Calculated properties

compound  symmetry  case  lab value  functional  theoretical band-gap energy [eV]
AlLuY2O6  R-3  (10-10) in-plane biaxial strain of +2%  -  r2SCAN0+SOC  6.94
hawleyite (cadmium sulphide)  -  +1% [001] uniaxial strain  unstrained CdS (sphalerite, F-43m): band gap = 2.42 eV (298 K)  r2SCAN50  4.57
CdPb3Se2STe  Cm  on the lattice of CdHg3Se2STe  -  LDA  0.60
TlNaCs2F6  Fm-3m  -  -  B3LYP  5.74
TiMo5Pt2  P-4m2  -  -  HSE06  0.00
strontium aluminosilicate  P-3  at the lattice parameters of BaAl2Si2O8  -  r2SCAN  5.33
V2LuLaO8  I-4m2  (001) in-plane biaxial strain of +0.5%  -  HSE06  4.64
Sc4Sb3Se  Pm-3m  -  -  r2SCAN+SOC  0.00
GaAlIn2P2Sb2  Cm  -  -  HSE06  0.99
HfTiO4  I41md  +3.6% uniaxial strain along [001]  HfTiO4 (orthorhombic, Pbcn): optical gap = 3.42 eV (nanostructure, nanocrystalline sputtered film, allowed indirect transition, optical transmission)  DD-PBE0+SOC  3.99
AlGa3In4As8  P-4m2  -  -  sX-LDA  0.53
TiNa2TeO6  R-3  -  -  HSE06  3.68
SnBaP2O8  C2/m  -  optical gap = 3.65 eV (UV absorption edge, UV-Vis absorption)  PBEsol  3.95
aluminum antimonate  Cmcm  -  -  evGW@r2SCAN  4.45
AlSiCN  P3m1  -1.2% biaxial strain in the (0001) plane  -  HSE06  4.34
VWTiC3  P3m1  (10-10) in-plane biaxial strain of -1%  -  PBEsol+SOC  0.00
Sn2SrTe3  C2/m  -  -  HSE06  1.03
Zn2GeTe4  I-42m  +1.5% [100] uniaxial strain  -  B3PW91  1.75
AgCs3O  P63/mmc  -  -  HSE06  2.30
Zn2HgMgSe4  P-4m2  (001) in-plane biaxial strain of -1.5%  -  HSE06  1.65
SnHf2S4Se2  Cm  -  -  HISS  1.67
AgTi3  Pm-3n  ε_biax = -3% in the (001) plane, all other strains zero  -  HISS  0.00
In2GaAl2P5  I-4m2  +2.25% shear strain between [110] and [001]  -  r2SCAN+D3(BJ)  1.78
YV2Sn2  I4/mmm  on the lattice of YV2Ge2  -  PBEsol  0.00
AgSn2  Fm-3m  -1.6% biaxial strain in the (111) plane  -  r2SCAN  0.00
WMoSi2C4  P3m1  -  -  HISS  0.00
Zn4Hg2TeSSe4  C2  -  -  evGW@r2SCAN  1.40
KMgBi  P4/nmm  at 2 GPa  KMgBi (P4/nmm) at ambient pressure: band gap = 0.02 eV (single crystal, 5.2 K, scanning tunnelling spectroscopy)  r2SCAN  1.22
Ba2LiSbO  P4/mmm  -  -  r2SCAN  0.00
MgPb2S3  P-3m1  -  -  HSE06  0.94
PtZrSSe3  P3m1  ε_biax = +2.25% in the (0001) plane, all other strains zero  -  HISS+SOC  0.91
ordered AlAs0.5Sb0.5  P-4m2  -1.5% [110] uniaxial strain  -  HSE06  1.31